At the PBE+D3(BJ) level, ordered Mg₀.₅Cd₀.₅Te (P4̄m2) (+2.4% [001] uniaxial strain) shows a lowest Γ-point phonon frequency excluding acoustic modes (imaginary reported as negative) of 37.44 cm-1.
At the PBEsol level, NaAgO₄ (P2/m) (with the lattice vectors of NaLiO₄) shows a mean nearest-neighbor separation of 1.629 Å and a ⟨d⟩ from the Ag site to its 6 NNs of 2.155 Å.
At the r2SCAN+rVV10 level, ordered Hf₁.₅Zr₁.₅C₂ (P3m1) (remark: doubtful: it includes the strain energy of another functional's geometry) shows a ΔH_f of -0.89 eV atom⁻¹.
According to revPBE, Ge3C (P-4m2) (remark: doubtful) has an average DOS within approximately ±0.2 eV of the Fermi level of 0.101 states/eV per atom.
According to RPBE, TiZrGe (Cmcm) (+2.4% biaxial strain in (001), no Poisson relaxation) has a DOS at E_F of 1.419 states/eV per atom, a strain-induced change in total energy of 18.24 meV per atom and a ⟨σ_∥⟩ (tension positive) of 5.996 GPa.
According to PBE+D3, CdSnPAs (R3m) has an average DOS within approximately ±0.2 eV of the Fermi level of 0.239 states/eV per atom and an average band velocity magnitude at E_F of 3.593 10⁵ m/s.
At the PET-OMat-S (machine-learned potential) level, YScInN₃ (P3m1) (strained +3.6% in shear between [112̄0] and [0001]) shows a strain-induced change in total energy of 4.018 meV per atom and a shear stress τ of 2.748 GPa.
At the GW (G₀W₀@PBE) level, 4H-silicon carbide (+1.5% biaxial strain in (0001), no Poisson relaxation) shows a calculated smallest direct gap of 4.277 eV. Measurements on unstrained SiC (3C, F-43m) find a smallest direct gap of 6.0 eV (298 K).
At the PBEsol level, Li₈MnO₆ (R3̄) (under 2.5 GPa pressure) shows a harmonic mean of the directional hole effective masses of 3.736 m_e and a largest local magnetic moment (spin contribution) of 2.718 Bohr magnetons.
At the PBE level, Co3Ag (Pmmm) (-1.5% biaxial strain in the (001) plane) shows an average DOS within approximately ±0.2 eV of the Fermi level of 1.093 states/eV per atom, an average band velocity magnitude at E_F of 2.694 10⁵ m/s, a near-E_F spin polarization of -72.05 % and a largest local magnetic moment (spin contribution) of 1.698 Bohr magnetons.
At the r2SCAN level, NaCoZrF₇ (Cmcm) shows a magnetization M of 0.30 μ_B/atom.
According to optB88-vdW, MnCoNi₆ (P4/mmm) ((001) in-plane biaxial strain of -1.6%) has a magnetization M of 1.07 μ_B/atom.
At the PBE+D3(BJ) level, β-gallium selenide (P6₃/mmc) ((0001) in-plane biaxial strain of -1%) shows a lowest Γ-point phonon frequency excluding acoustic modes (imaginary reported as negative) of 22.56 cm-1.
At the PBEsol level, sodium chloride (NaCl) (-1.5% [111] uniaxial strain) shows a calculated smallest direct gap of 4.991 eV. In experiments on unstrained NaCl (cubic, Fm-3m), the band gap is 8.8 eV.
According to r2SCAN, wurtzite indium antimonide ((0001) in-plane biaxial strain of +1.6%) has a strain-induced change in total energy of 5.170 meV per atom and a ⟨σ_∥⟩ (tension positive) of 1.421 GPa.
At the SevenNet-l3i5 (machine-learned potential) level, Pr₂TiCoO₆ (Fm3̄m) (remark: without LO-TO splitting) shows a highest-frequency Γ mode without LO–TO splitting of 777 cm-1.
According to PBE+D3(BJ), VSn₂S₃Se₃ (P3m1) (-3.6% [11̄00] uniaxial strain) has a V/N of 21.7 Å³/atom.
At the r2SCAN level, VTaO₄ (Cmmm) (+2.4% [001] uniaxial strain) (remark: doubtful: the average over energy may be far from the value at the Fermi level itself, and can even change the other way) shows an average DOS within approximately ±0.2 eV of the Fermi level of 0.271 states/eV per atom.
According to PBE, ZrCu₂Au (Fm3̄m) has a ΔH_f of -0.29 eV atom⁻¹.
At the rev-vdW-DF2 level, TiTaAl₆ (Cmmm) shows an average DOS within approximately ±0.2 eV of the Fermi level of 0.295 states/eV per atom.
At the PBEsol level, ω-titanium (under 2 GPa pressure) shows an average DOS within approximately ±0.2 eV of the Fermi level of 0.972 states/eV per atom and an average band velocity magnitude at E_F of 2.286 10⁵ m/s.
According to r2SCAN, rock-salt germanium selenide (Fm3̄m) has a V/N of 22.2 Å³/atom. In the lab, GeSe (Pnma) shows a volume of 22.91 Å³/atom (diffraction).
At the PBEsol level, orthorhombic MgSiN2 (Pna21) (-1% biaxial strain in the (100) plane) shows a m_e* of 0.36 m_e.
At the PBE level, magnesium oxide (MgO) ((111) in-plane biaxial strain of +4.5%) shows a lowest Γ-point phonon frequency excluding acoustic modes (imaginary reported as negative) of 295.4 cm-1, an average high-frequency dielectric constant of 3.360, a directionally averaged long-wavelength refractive index of 1.833 and an extraordinary minus ordinary refractive index of -0.024. As measured, unstrained MgO (Fm-3m) has an electronic permittivity of 2.95 (table mostly at 300 K). As measured, unstrained MgO (fcc, Fm-3m) has a refractive index of 1.736 (at 589 nm).